PBE+D3(BJ) predicts that ordered SnS₁.₅Se₀.₅ (Pmc2₁) (ε = +2.4% along [010], all other strain components zero) has an average nearest-neighbor distance ⟨dNN⟩ of 2.613 Å, a smallest first-neighbour distance of sulfur of 2.590 Å and a first-shell S bond distance (max.) of 2.635 Å.

PBE predicts that La2ScTiO6 (Fm-3m) has a density of states within about 0.2 eV of the Fermi energy of 0.346 states/eV per atom.

HSE06@PBE predicts that ordered Ba₀.₅Sr₀.₅O (P4/mmm) has a calculated lowest direct band-gap energy E_dir of 3.728 eV.

r2SCAN predicts that GaScO₃ (C2/m) has a closest interatomic contact involving gallium of 1.858 Å.

Experiment gives NiSi2 (Fm-3m) a volume of 13.17 Å³/atom (diffraction). LDA predicts that NiSi₂ (Fm-3m) has a volume per atom of 12.9 Å³ per atom.

LDA gives AlBSb2 (R3m) (+2.25% biaxial strain in the (0001) plane) a density of states within about 0.2 eV of the Fermi energy of 0.038 states/eV per atom.

PBEsol predicts that TiSi₂O₆ (C2) ((100) plane strained biaxially by +1%) has a hole effective mass (harmonic mean over directions) of 2.626 m_e, a strain-induced change in total energy of 0.065 meV/atom and a mean in-plane stress (negative in compression) of 0.407 GPa.

Measurements on Zr0.5Ti0.5O2 (alloy, Pbcn) find a band gap of 3.65 eV (diffuse reflectance at room temperature). HSE06 gives ordered Zr₀.₅Ti₀.₅O₂ (I-4m2) a calculated lowest direct band-gap energy E_dir of 4.002 eV.

HSE06@PBE predicts that ZnCdMgO₃ (P3m1) (ε = +4.5% along [0001], all other strain components zero) has a calculated lowest direct band-gap energy E_dir of 1.796 eV.

SCAN predicts that a 2D sheet of ordered MoS₁.₅Se₀.₅ (in-plane εxx = εyy = +0.5%) has an electron effective mass m* of 0.44 m_e.

PBE predicts that zinc-blende SiGe (F-43m) has a Hill-averaged shear modulus GH of 56.22 GPa, a Hill Young's modulus EH of 134.6 GPa, a relative energy vs. the Pmma polymorph of 6.16 meV/atom, a polycrystalline Poisson's ratio ν (Hill average) of 0.197 and a Vickers hardness (empirical model) of 8.490 GPa.

PBE predicts that SnZrMg₂O₆ (Fm-3m) has a calculated lowest direct band-gap energy E_dir of 0.814 eV.

mBJ predicts that Cd5S4Se (R3m) (at 4 GPa) has a calculated lowest direct band-gap energy E_dir of 2.179 eV.

LDA predicts that AlGaMgSe₄ (I-4) (under an applied pressure of 1 GPa) has a volume per atom of 23.7 Å³ per atom.

SCAN gives CuPbO₂ (P4/nmm) a density of states within about 0.2 eV of the Fermi energy of 0.244 states/eV per atom.

SevenNet-0 (machine-learned potential) predicts that Sn₂CdPb₃Te₆ (Cmmm) has a Hill-averaged shear modulus GH of 18.11 GPa, a Hill Young's modulus EH of 46.70 GPa, a polycrystalline Poisson's ratio ν (Hill average) of 0.289, a longitudinal acoustic velocity (polycrystalline average) of 2.921 km/s, a transverse acoustic velocity vT in polycrystalline form of 1.591 km/s and a Debye temperature ΘD from the average sound velocity of 163.7 K.

GFN1-xTB (tight binding) gives CSi7 (R3) (-0.5% uniaxial strain along [11-20]) a density of states within about 0.2 eV of the Fermi energy of 0.145 states/eV per atom, a strain-induced change in total energy of 0.178 meV/atom and an applied uniaxial stress (σ > 0 for tension) of -0.579 GPa.

When TiO2 (TiO2(B)) is measured, the band gap is 3.0 eV (n-type). GFN1-xTB (tight binding) predicts that TiO₂ (P3₁21) ((0001) plane strained biaxially by +1.2%) has a calculated energy band gap of 3.13 eV.

PBEsol predicts that Sn₂SbI (P3m1) has an enthalpy of formation of -0.17 eV/atom.

PET-MAD-S 1.6 (machine-learned potential) predicts that PtIrTi₂Si₄ (Pm) (-0.5% uniaxial deformation along [010]) has a strain-induced change in total energy of 0.133 meV/atom and an applied uniaxial stress (σ > 0 for tension) of -0.599 GPa.

LDA gives Zr5C2O3 (R-3m) a volume per atom of 11.9 Å³ per atom.

LDA gives rock-salt LiCl (Fm-3m) (-2% biaxial strain in the (001) plane) an electron effective mass m* of 0.47 m_e.

PBE predicts that ScGa2AlO6 (R3) (+3% shear strain between [0001] and [11-20]) has an average nearest-neighbor distance ⟨dNN⟩ of 1.940 Å, a smallest first-neighbour distance of scandium of 2.035 Å and a first-shell Sc bond distance (max.) of 2.224 Å.

PBEsol predicts that Ti₂Sc₂O₇ (C2/m) (remark: without LO-TO splitting) has a highest phonon wavenumber at q = 0 (without LO–TO splitting) of 871 cm^-1.